Computed values

- hcp Cu(0001), 6.3 Å thick layer: PET-OMat-S (machine-learned potential) surface formation energy 1.41 J/m^2 [observed: Cu (Fm-3m): mean surface energy 1.67 J/m² (near melting point)]
- Ga2NAs (space group R3m), substitutional C impurity at the N site (C_N), substitution level 1/7: DFT-PBE (remark: doubtful: it includes the strain energy of another functional's geometry) substitution energy 0.95 eV
- NbWS3Se, substitutional Cl impurity at the Se site (Cl_Se) in a sheet, 16.7% Cl-doped: DFT-PBEsol DOS near E_F (about ±0.4 eV) 0.427 states/eV per atom
- β-SrSi2(110), 14.0 Å thick layer: r²SCAN+D4 work function φ 3.32 eV
- Si5C (space group Imm2), neutral C-on-Si antisite (next to 2 C), 30-atom cell: DFT-PBEsol largest displacement of a host atom 0.373 Å
- 3R-Nb2CS2, substitutional Cl impurity at the S site (Cl_S), substitution level 1/14: r²SCAN+D3(BJ) substitution energy -0.57 eV
- ordered GaSb0.75P0.25 (space group P-43m), neutral missing Sb atom (v_Sb), simulation box of 32 atoms: DFT-PBE mean outward relaxation of the nearest neighbours around the defect -0.302 Å, largest displacement of a host atom 0.839 Å
- In3Ga3PAs5 (space group Pmm2), neutral In vacancy (next to 2 As and 2 P), 24-atom cell, from the pure elements: rSCAN (remark: doubtful: it includes the strain energy of another functional's geometry) defect formation enthalpy ΔH_f 3.86 eV
- CaMgGe(110) (space group F-43m), 19.2 Å thick layer: DFT-r2SCAN surface formation energy 0.79 J/m^2
- ordered In0.25Al0.75N(010) (space group Cm), 8.0 Å thick layer: HSE03 electron affinity 3.50 eV
- GaAlS3 (space group C2/m): revPBE calculated minimum direct band gap 1.002 eV
- ordered Sn0.5Si0.5O2(100) (space group P-421m), 6.8 Å thick layer: DFT-PBE calculated bandgap energy 2.05 eV
- ordered W0.25Mo0.75S2 (space group Cm): PBE+D3(BJ) calculated bandgap energy 0.80 eV
- D022-ordered CrNi3(100), 5.2 Å thick layer: revPBE (remark: not the ground state) magnetization M 0.48 Bohr magnetons per atom
- CsRb (space group Pm-3m), (110) surface, 12.2 Å film: DFT-PBE mean NN distance 5.064 Å, film thickness (nucleus to nucleus) 8.417 Å, min. internuclear distance 5.018 Å
- CsIO3 (space group R3m): r²SCAN+D4 calculated largest energy gap near the Fermi level 3.503 eV, calculated energy separation between the highest filled and lowest empty states 3.503 eV [observed: band gap 4.2 eV (powder)]
- Nb2AsP (space group Pc), (010) surface, 9.6 Å film: DFT-PBEsol surface formation energy 2.19 J/m^2
- ordered AlP0.4As0.6 (space group R3m): DFT-r2SCAN lattice parameter a 3.956 Å, unit-cell edge length c 48.44 Å
- HfWO4 (space group P-1): PET-OMAD-S (machine-learned potential) G_H 100.2 GPa, polycrystalline Young's modulus (Hill) 264.0 GPa, ν_H 0.317, v_L (polycrystal) 5.849 km/s, aggregate shear-wave velocity V_S 3.027 km/s, θ_D^el 456.6 K
- bcc Fe(001) (space group Im-3m), 17.0 Å thick layer: DFT-PBE DOS near E_F (about ±0.2 eV) 1.073 states/eV per atom, spin polarization near E_F 6.33 %, largest atomic spin magnetic moment 2.917 μB
- Ge2SbGaTe5 (space group P3m1), neutral Sb-on-Te antisite (next to 3 Ga), 36-atom cell, from the pure elements: optB88-vdW (remark: doubtful: it includes the strain energy of another functional's geometry) defect formation enthalpy ΔH_f 0.63 eV
- In3NPAs (space group P3m1): PET-MAD-S 1.6 (machine-learned potential) formation enthalpy -0.11 eV/atom
- BeTe (space group F-43m), (110) surface, 13.9 Å film: r²SCAN+D4 surface formation energy 0.55 J/m^2
- ordered Hf0.5Zr0.5N (space group P-6m2): DFT-r2SCAN DOS near E_F (about ±0.4 eV) 0.237 states/eV per atom
- ordered CdSe0.75Te0.25 (space group P3m1), substitutional Sb impurity at the Cd site (Sb_Cd) (site 2 of 4), substitution level 1/16: DFT-PBEsol (remark: doubtful: the moment doesn't fit the electron count, so bands are partly filled on this k-mesh) total spin moment m_s of the cell 0.645 μB, largest atomic spin magnetic moment 0.104 μB
- Cu2SnBi (space group P-6m2): optB88-vdW bulk modulus 70 GPa
- LaFe4P12 (space group Im-3), Ni substituting for Fe, 12.5% Ni: optB88-vdW DOS near E_F (about ±0.4 eV) 0.045 states/eV per atom
- ordered Zr0.5Ti0.5O2(110) (space group Pmc21), 3.6 Å thick layer: DFT-PBE E_vac − E_VBM 7.37 eV
- SnSi5C6 (space group P3m1), In substituting for Si (site 5 of 5), 1 in 15: DFT-PBEsol (remark: doubtful: it includes the strain energy of another functional's geometry) substitution energy 3.18 eV
- rutile MnF2 (space group P42/mnm), neutral H in an interstitial position (H_i), simulation box of 24 atoms: DFT-PBEsol (remark: doubtful) largest atomic spin magnetic moment 4.049 μB
- tetragonal WSi2 (space group I4/mmm), neutral W antisite on the Si site (W_Si), 27-atom supercell at -1.2% (001) epitaxial strain: DFT-PBEsol (remark: doubtful) DOS near E_F (about ±0.4 eV) 0.324 states/eV per atom
- calcite-type CdCO3: DFT-r2SCAN formation enthalpy -1.52 eV/atom [observed: formation enthalpy -750.6 kJ/mol (otavite, 298 K)]